First-principles data

compound, space group, system, measured, functional, remark, result
bismuthinite (Bi2S3), #62, -, "density 6.8 g/cm³ (bismuthinite), a = 11.269, b = 3.972, c = 11.129 Å (diffraction, on the paper's own axes)", r2SCAN+D3(BJ), -, density 6.823 g/cm³; mean distance to the nearest neighbour 2.654 Å; lattice constant a 11.36 Å; lattice constant b 3.982 Å; lattice constant c 11.07 Å; mean distance from the Bi site to its first shell of neighbours 2.756 Å
Ga4NP2Sb, #25, -, -, r2SCAN meta-GGA, without LO-TO splitting, top optical phonon 432 cm⁻¹
BaSr2Ca2Te5, #12, -, -, r2SCAN meta-GGA, -, energy of formation -1.99 eV per atom
CoSi2, #140, -, CoSi2 (Fm-3m): volume 12.87 Å³/atom (diffraction), r2SCAN meta-GGA, -, volume 11.8 Å³ per atom
K4SnGeSe2Te2, Pm, -, -, DFT (PBEsol), -, static permittivity 13.7
SnCdSe2, #186, -, -, rVV10, -, lowest optical phonon at the zone centre (negative if imaginary) 17.45 cm⁻¹
Sn2Pt2S6TeSe, #8, -, -, r2SCAN+D3(BJ), -, energy of formation -0.52 eV per atom
ZrCuIn, #186, -, -, r2SCAN meta-GGA, -, density 7.852 g/cm³; mean distance to the nearest neighbour 2.681 Å; lattice constant a 4.411 Å; lattice constant c 6.768 Å; mean distance from the Cu site to its 7 nearest neighbours 2.720 Å
AuGaSe2, #84, "biaxial ε∥ = +1%, (110) plane", -, DFT (PBEsol), -, "energy relative to the unstrained cell 0.600 meV/atom; mean in-plane stress, positive in tension 0.327 GPa"
MoRuIrO6, #156, "under biaxial strain of +1% in the (0001) plane, other dimensions fixed", -, DFT (PBEsol), -, "density of states within about 0.2 eV of the Fermi level 0.279 states/eV per atom; spin polarisation near the Fermi level -1.60 %; largest spin moment on one atom 1.256 μB; energy relative to the unstrained cell 4.052 meV/atom; mean in-plane stress, positive in tension 6.684 GPa"
CdHgZn2Te4, #8, "+2% strain along the [100] axis, no transverse cell relaxation", -, DFT (PBEsol), without LO-TO splitting, top optical phonon 171 cm⁻¹
CsYIn2I6, #146, -, -, DFT (PBEsol), -, volume 46.7 Å³ per atom
Mo3Cr, Immm, +2% biaxial strain in the (001) plane, -, r2SCAN meta-GGA, -, longest distance from Mo to its first shell of neighbours 2.727 Å; strain normal to the (001) plane -1.901 %
Na4H2O2BrCl, Pm, -1% uniaxial strain along [010], -, DFT (PBEsol), -, theoretical smallest direct gap 3.476 eV
Zr4In, #87, -, -, r2SCAN meta-GGA, -, lattice constant a 7.242 Å; lattice constant c 4.343 Å; density 6.995 g/cm³; mean distance to the nearest neighbour 3.083 Å; mean distance from In to its 12 nearest neighbours 3.186 Å
Pt5AlSi, P4/mmm, -, -, HSE06 hybrid DFT, -, density of states within about 0.2 eV of the Fermi level 0.327 states/eV per atom; shear modulus (Hill average) 95.87 GPa; Young's modulus (Hill average) 253.7 GPa; elastic constant C11 339.8 GPa; elastic constant C12 217.8 GPa; elastic constant C13 169.2 GPa